Calculated properties

HSE03 run on Sc4Ag2ZnAl (R-3m) finished: average volume per atom = 20 A^3/atom
r2SCAN+D3(BJ) run on C8H7NSe2 (P21) finished: average volume per atom = 12 A^3/atom
PBEsol run on TiMoAs2 (Pmc2_1), +2% strain applied along the [001] axis finished: average volume per atom = 16 A^3/atom
PET-OMat-S (machine-learned potential) run on Na2SrSiSe4 (I-42m) finished: average volume per atom = 28 A^3/atom
HSE06 run on YRu2GeP (I4mm) finished: average volume per atom = 16 A^3/atom
LDA run on tetragonal SrTiO3 (I4/mcm), -2% (001) biaxial strain finished: average volume per atom = 11 A^3/atom [observed: unstrained SrTiO3 (I4/mcm): volume 11.84 Å³/atom (diffraction)]
PBEsol run on FeCo3 (Pmmn) (remark: doubtful: the run may have ended in a false, metastable or unconverged electronic or spin state) finished: average volume per atom = 10 A^3/atom
PBEsol run on Mn5B2 (C2/c), +1% strain applied along the [010] axis finished: average volume per atom = 9 A^3/atom